First-principles data

tetragonal ordered W₀.₅Mo₀.₅GeSi [P4mm] was studied in DFT-r2SCAN, where its lattice parameter a equals 3.265 Å and its lattice parameter c equals 8.002 Å.
The (110) facet of B2 nickel monoaluminide (8.1 Å thin film) was studied in AM05, where its electron work function equals 4.58 eV. In experiments on the (110) surface of NiAl (Pm-3m), the work function is 4.8 eV (single crystal, (110) face).